{"compound": "LaRuSn3", "space_group": "I4mm", "lab value": "LaRuSn3 (Pm-3n): volume 23.34 Å³/atom (diffraction)", "method": "PBEsol", "mean atomic volume [Å3/atom]": 24.5}
{"compound": "15R-zinc sulphide", "system": "uniaxial strain ε = -1.5% along [1-100]", "lab value": "unstrained ZnS (15-layer polytype, R3m): volume 19.85 Å³/atom (diffraction)", "method": "PBEsol", "mean atomic volume [Å3/atom]": 19.1}